Calculations on interstitial Se in Sn2TeSe6 in C2/m with HSE06 (remark: further charges may be stable) yield a transition level (2+/0) above E_v of 0.32 eV and a transition level (2+/0) below E_c of 0.27 eV.
With r2SCAN, we obtain for the 193Ir Mössbauer spectrum of La8RhIrPt2 in P2/m an electric quadrupole splitting at the iridium nucleus of 4.32 mm/s, an Ir-site V_zz of 25.9 ×10²¹ V/m² and a quadrupole asymmetry parameter for iridium of 0.71.
With r2SCAN with HSE06 band edges, we obtain for Mg on Cd's site in MgCd7O8 in P3m1 (site 1b at 1/3 2/3 0.49, in the growth that favours it most) an energy of formation for net charge 0 with the electron chemical potential at the VBM of 0.05 eV.
Calculations on tetragonal Li4Hg intermetallic in I4/m, no. 87 with r2SCAN yield an absolute value of the nuclear quadrupole coupling constant of mercury of 46.8 MHz and a highest ν_NQR(Hg) of 23.4 MHz.
With r2SCAN+rVV10 and r2SCAN, we obtain for Cu2Ga2Te3Se in C2 a polaron mass for holes of 0.35 m₀.
Calculations on tetragonal Ce2OsRhAs2O2 in P-4m2, no. 115 with r2SCAN yield a magnitude of the Ce spin magnetic moment with spin-orbit coupling of 0.81 μB and a net spin magnetic moment including spin–orbit interaction of 1.77 μB per formula unit.
Calculations on a nitrogen-on-oxygen substitution in hexagonal silicon pyrophosphate (SiP2O7) in P63/m, no. 176 (Wyckoff position 2c at (1/3, 2/3, 0.25), chemical potential limit giving the lowest defect formation energy) with r2SCAN with HSE06 band edges yield a formation energy for E_F in the middle of the band gap of 0.97 eV.
Calculations on tetragonal Ni2PtCu intermetallic in I4/mmm, no. 139 with r2SCAN yield a Pt-site V_zz of 0.21 ×10²¹ V/m² and a quadrupole asymmetry parameter for platinum of 0.00.
Calculations on Al0.8Si0.2N1.07 in contact with single-layer tungsten diselenide with r2SCAN (remark: a learned potential made the glass; this method failed its lab check) yield a density of the dielectric of 3.137 g/cm3 and a gate dielectric optical permittivity ε_opt of 4.447.
Calculations on MgVRh2 in P4/mmm with r2SCAN + SOC yield an orbital moment of V for c-axis magnetisation of 0.013 μB and a m_orb(V) for M ∥ b of 0.000 μB.
With G0W0@r2SCAN, we obtain for Ba3Sr2Ti5O15 in C2/m (on the r2SCAN structure) a calculated E_g (direct) of 3.37 eV. In the lab, Ba0.6Sr0.4TiO3 (alloy, Pm-3m) shows a smallest direct gap of 3.55 eV (film, optical transmission).
Calculations on monoclinic cesium uranium molybdenum oxide Cs2UMo3O12 in P2/c, no. 13 with r2SCAN+U yield a calculated E_g (direct) of 0.84 eV and a calculated E_g^SOC of 0.72 eV.
Calculations on a lead-on-bismuth substitution in orthorhombic Ca2BiO2(AsO4) in Cmc21, no. 36 (at the allowed chemical potentials that minimize its formation energy) with r2SCAN with HSE06 band edges yield an energy of formation for net charge +1 with the electron chemical potential at the VBM of -0.06 eV.
Calculations on tetragonal ScPt2Cu intermetallic in I4/mmm, no. 139 with r2SCAN yield a Pt-site V_zz of 25.2 ×10²¹ V/m² and a quadrupole asymmetry parameter for platinum of 0.00.
Calculations on Pm-3n Mo3Ge(110) on P3221 SiO2(01-11) with r2SCAN+rVV10 yield an interface dipole potential of -0.23 eV.
Calculations on OsCl2F2 in Cmmm with r2SCAN+rVV10 yield an Os-site V_zz of 5.32 ×10²¹ V/m², a quadrupole asymmetry parameter for osmium of 0.74, an absolute value of the nuclear quadrupole coupling constant of osmium of 111 MHz and a highest ν_NQR(Os) of 60.1 MHz.
Calculations on S vacancy in BaRh2Ge4S6 in Pbca (site 8c at 0.0 0.55 0.0) with HSE06 yield a double donor level (2+/+) above E_v of 0.65 eV, a double donor level (2+/+) below E_c of 1.41 eV, a donor level (+/0) above E_v of 0.70 eV, a donor ionization energy (+/0) of 1.36 eV, a transition level (0/2-) above E_v of 1.55 eV and a transition level (0/2-) below E_c of 0.51 eV.
With r2SCAN, we obtain for tetragonal U2N2Te in I4/mmm, no. 139 a mean U Bader volume of 19.1 Å^3, a mean N Bader volume of 12.2 Å^3 and a mean Te Bader volume of 35.3 Å^3.
With HSE06 + SOC, we obtain for n-type conduction in monoclinic bismuth indium sulfide BiInS2 in C2/c, no. 15 a Seebeck coefficient (1e+18 cm⁻³ doping, 600 K) of -3 μV K⁻¹, a Seebeck coefficient (1e+19 cm⁻³ doping, 600 K) of -3 μV K⁻¹ and a Seebeck coefficient (1e+20 cm⁻³ doping, 600 K) of -2 μV K⁻¹.
Calculations on tetragonal FeNiRh intermetallic in I4mm, no. 107 with r2SCAN + SOC yield a magneto-crystalline anisotropy energy density K_MCA of 1.43 MJ/m³, a magnetic anisotropy ΔE of 0.17 meV per magnetic atom and a μ₀H_a of 2.3 T.
With r2SCAN + SOC, we obtain for p-type conduction in orthorhombic Sc2GeS4 in Pnma, no. 62 a peak thermoelectric power factor per relaxation time at 900 K of 17 ×10¹⁰ W/(m K² s).
With r2SCAN + SOC, we obtain for tetragonal CrPt9Ga2 intermetallic in P4/mmm, no. 123 an orbital moment of Ga for c-axis magnetisation of 0.002 μB, a Cr orbital magnetic moment (spin quantization axis along [110]) of 0.137 μB and a Ga orbital magnetic moment (spin quantization axis along [110]) of 0.002 μB.
With r2SCAN with HSE06 band edges, we obtain for a native boron interstitial in chalcopyrite CuBSe2 in I-42d, no. 122 (remark: further charges may be stable) a zero-phonon line (ZPL) for electron capture at q = +1 of 1.30 eV, a reorganisation energy λ for electron capture by a centre of charge +1 of 0.55 eV and an E_em (radiative e⁻ capture, initial charge +1) of 0.75 eV.
With r2SCAN, we obtain for Nb3Sb2Te5 in I-43m (remark: signs depend on the cell's orientation) an electro-optic coefficient r41 of 0.03 pm/V.
With r2SCAN, we obtain for Mg2Si5N8 in Cc an index of refraction (polarization at polar angle 10° from z, azimuth 0° from x) of 1.986 and an index of refraction (polarization at polar angle 80° from z, azimuth 180° from x) of 1.995.
Calculations on monoclinic NiRuPt6 intermetallic in C2/m, no. 12 with r2SCAN + SOC yield a Ni orbital magnetic moment (spin quantization axis along [0.44 0 1]) of 0.021 μB, a Ru orbital magnetic moment (spin quantization axis along [0.44 0 1]) of 0.088 μB, a m_orb(Ni) for M ∥ b of 0.015 μB and a m_orb(Ru) for M ∥ b of 0.081 μB.
Calculations on NiSi3P4 in I-42m with GW (G0W0@r2SCAN) yield a calculated E_g (direct) of 0.88 eV.
Calculations on a rhenium-on-zinc substitution in zinc oxide (ZnO) with r2SCAN with HSE06 band edges yield an unpaired-spin count for q = +4 of 1.
With DD-RSH-CAM, we obtain for a hydrogen interstitial defect in triclinic hafnium titanium oxide Hf3TiO8 in P-1, no. 2 a donor level (+/0) above E_v of 3.96 eV, a donor ionization energy (+/0) of 2.02 eV, an acceptor ionization energy (0/-) of 5.68 eV and an acceptor level (0/-) below E_c of 0.30 eV.
With r2SCAN+rVV10, we obtain for monoclinic Al3AsTe3 in Cm, no. 8 an rms displacement of Te along the a axis at 298 K of 0.105 Å, an rms displacement of Te along the b axis at 298 K of 0.118 Å and a root-mean-square displacement of tellurium along the c axis at 298 K of 0.105 Å.
With r2SCAN + SOC, we obtain for p-type conduction in tetragonal lanthanum oxyhydride (LaHO) in P4/nmm, no. 129 a Seebeck coefficient (1e+21 cm⁻³ doping, 600 K) of 77 μV K⁻¹.
With r2SCAN, we obtain for triclinic AgH3C5O3S in P-1, no. 2 (T = 300 K) a phononic part of the thermal conductivity for heat flow along the crystallographic a axis of 0.65 W/m-K and a κ_L,b of 0.89 W/m-K.